Q: What does DFT-PBEsol give for ScFeO3 in P4mm (remark: not the ground state)?
A: The net spin moment is 0.94 μB per atom.

Q: What does DFT-r2SCAN give for tetragonal Na4CuCrF8 in P4/mmm?
A: The net spin moment is 0.32 μB per atom.

Task: estimate the DFT-PBEsol result for IrCo2NiAl4 in Pmmm (-0.75% biaxial strain in the (001) plane).
Answer: net spin moment 0.05 μB per atom

Task: estimate the DFT-PBE result for orthorhombic PdNi5Sn2 in Pmm2 (on the lattice of PdAg5Sn2).
Answer: net spin moment 0.11 μB per atom

Task: estimate the PW91 result for orthorhombic Fe7Co in Cmmm.
Answer: net spin moment 2.19 μB per atom

Q: What does TPSS give for calcite-type VBO3 in R-3c?
A: The net spin moment is 0.40 μB per atom.
In the lab, it shows a saturation moment per atom of 0.362 μB (single crystal, static magnetisation).

Q: What does PBEsol+U give for monoclinic MnZnSe2 in C2/m?
A: The net spin moment is 0.00 μB per atom.

Task: estimate the r²SCAN+rVV10 result for cubic CoPdCuIn in F-43m (at 4 GPa).
Answer: net spin moment 0.50 μB per atom

Task: estimate the DFT-PBEsol result for FeCoNi2 in R3m (at 1.5 GPa).
Answer: net spin moment 1.42 μB per atom

Task: estimate the DFT (LDA) result for CoNi2Cu in C2/m (+2% biaxial strain in the (001) plane).
Answer: net spin moment 0.68 μB per atom

Q: What does DFT-PBEsol give for hexagonal BaFe2S4 in P6322 (+2% uniaxial strain along [11-20])?
A: The net spin moment is 0.00 μB per atom.

Q: What does DFT-PBEsol give for orthorhombic RuCoPtAg in Pmmm (at 4.5 GPa)?
A: The net spin moment is 0.76 μB per atom.

Task: estimate the DFT-r2SCAN result for trigonal Sn2ZrMo2S10 in P-3m1.
Answer: net spin moment 0.02 μB per atom

Task: estimate the PW91 result for orthorhombic MnCo2NiAl4 in Cmmm.
Answer: net spin moment 0.09 μB per atom

Task: estimate the DFT-r2SCAN result for monoclinic Li4Mn3NiO8 in C2/m.
Answer: net spin moment 0.81 μB per atom

Q: What does DFT (LDA) give for trigonal VSnS4 in P3m1?
A: The net spin moment is 0.17 μB per atom.